1. FeIr3 (space group P4/mmm), +2.4% biaxial strain in the (110) plane: PBEsol lattice constant a 3.793 Å, lattice constant c 3.853 Å, density 18.96 g/cm³, mean distance to the nearest neighbour 2.634 Å, shortest distance from Fe to its first shell of neighbours 2.634 Å, longest distance from Fe to its first shell of neighbours 2.729 Å [expt.: unstrained FeIr3 (chengdeite, Pm-3m): density 19.3 g/cm³ (X-ray density)]
2. TiCoNiAl (space group Pmmm): PBEsol lattice constant a 2.829 Å, lattice constant b 4.076 Å, lattice constant c 4.218 Å, density 6.571 g/cm³, mean distance to the nearest neighbour 2.481 Å
3. alpha-quartz SiO2, at 1.5 GPa: r²SCAN lattice constant a 4.860 Å, lattice constant c 5.372 Å, density 2.724 g/cm³, mean distance to the nearest neighbour 1.611 Å, shortest distance from O to its first shell of neighbours 1.611 Å, longest distance from O to its first shell of neighbours 1.616 Å [expt.: SiO2 (quartz, P3121) at ambient pressure: density 2.7 g/cm³ (298 K); SiO2 (α-quartz, P3121) at ambient pressure: a = 4.91, c = 5.41 Å]
4. IrCuAl2 (space group Cmme): r²SCAN lattice constant a 5.070 Å, lattice constant b 8.055 Å, lattice constant c 5.206 Å, density 9.677 g/cm³, mean distance to the nearest neighbour 2.542 Å [expt.: a = 5.065 Å (X-ray powder diffraction, on the paper's own axes)]